Computed values

According to GW (G₀W₀@PBE), c-BN (under an applied pressure of 3 GPa) (remark: doubtful: the pseudopotential, basis or grid may have caused an error) has a calculated band gap of 6.02 eV. In the lab, BN (cubic, F-43m) at ambient pressure shows a band gap of 6.5 eV.

At the PET-MAD-S 1.6 (machine-learned potential) level, ZrTiGe2 in Pmmn, #59 shows a formation energy from the elements of -0.56 eV per atom.

At the DFT (r2SCAN) level, SrPbTi2O6 in Pmm2, #25 (remark: doubtful: it includes the strain energy of another functional's geometry) shows a formation energy from the elements of -3.04 eV per atom.

According to DFT (PBEsol), PdCoNi in I4mm, #107 has a net magnetization of 0.94 Bohr magnetons per atom.

According to DFT (PBEsol), W6AlSiC4 in P-6m2, #187 (at the lattice parameters of Ti6AlSiC4) has a density of electronic states g(E) within roughly 0.4 eV on either side of the Fermi level of 0.625 states/eV per atom.

At the DFT (PBEsol) level, MgDy in Pm-3m shows an atomic volume of 26.8 A^3/atom. Experimentally, MgDy (Pm-3m) has a volume of 27.13 Å³/atom (diffraction).

According to BLYP, Li3N in P6/mmm (-0.5% uniaxial strain along [0001]) has a total energy per atom referenced to zero strain of 0.137 meV atom⁻¹ and a uniaxial stress (+ tensile, − compressive) of -0.706 GPa.

According to SevenNet-l3i5 (machine-learned potential), ScInO3 in R3c has a softest optical mode frequency at q = 0 (negative if unstable) of 134.1 1/cm.

According to B3PW91, YN in P-6m2, #187 has a calculated band gap of 1.15 eV. Experimentally, YN (Fm-3m) has a band gap of 1.5 eV.

According to DFT (PBE), a 2D sheet of VTeSe (remark: doubtful) has a valence band maximum below the vacuum level of 4.97 eV.

According to DFT (PBE), L21 FeCo2Si has a net magnetization of 1.36 Bohr magnetons per atom. In experiments on it, the saturation moment per atom is 1.48 μB (full Heusler).

At the PBE+U level, TlVOF4 in P21/c, #14 shows a unit cell dimension a of 6.255 Å, a unit-cell parameter b of 5.438 Å, a c-axis length of 14.88 Å and a β (conventional cell) of 101.2 degrees.

At the PET-OMat-S (machine-learned potential) level, TiMoAl4 in Amm2, #38 (-1% biaxial strain parallel to (010)) shows an atomic volume of 15.4 A^3/atom.

At the DFT (PBEsol) level, Sc3Al in P63/mmc, #194 shows a formation energy from the elements of -0.28 eV per atom.

According to PBE+D3(BJ), BiSbTe3 in R3m, #160 has a formation energy from the elements of -0.17 eV per atom.

At the PET-MAD-S 1.6 (machine-learned potential) level, β-Ga2Se3 in Cc (-0.5% biaxial strain in the (100) plane) shows an atomic volume of 25.0 A^3/atom. Experimentally, unstrained Ga2Se3 (Cc) has a volume of 24.56 Å³/atom (diffraction).